{"compound": "monoclinic GaInN2", "space_group": "Cc, No. 9", "system": "neutral interstitial Cu, 32 atoms/cell", "method": "DFT-HSE06", "theoretical width of the largest electronic gap close to E_F [eV]": 1.356, "theoretical highest occupied to lowest unoccupied eigenvalue gap [eV]": 0.000, "observed": "In0.5Ga0.5N (alloy, wurtzite, P63mc): band gap = 1.75 eV (film, 295 K, optical absorption)"}
{"compound": "orthorhombic Ga3In5P3As5", "space_group": "Pmm2, No. 25", "method": "DSH", "theoretical width of the largest electronic gap close to E_F [eV]": 0.954, "theoretical highest occupied to lowest unoccupied eigenvalue gap [eV]": 0.954}
{"compound": "rhombohedral Zn2HgS3", "space_group": "R3, No. 146", "system": "neutral antisite Zn on the Hg sublattice (site 1 of 2), 24 atoms/cell", "method": "DFT (LDA)", "theoretical width of the largest electronic gap close to E_F [eV]": 0.885, "theoretical highest occupied to lowest unoccupied eigenvalue gap [eV]": 0.885}
{"compound": "monoclinic GaInScN3", "space_group": "C2/m, No. 12", "system": "Cd-on-Ga substitution (site 1 of 2), sublattice concentration 1/4", "method": "DFT-PBEsol", "theoretical width of the largest electronic gap close to E_F [eV]": 1.156, "theoretical highest occupied to lowest unoccupied eigenvalue gap [eV]": 0.000}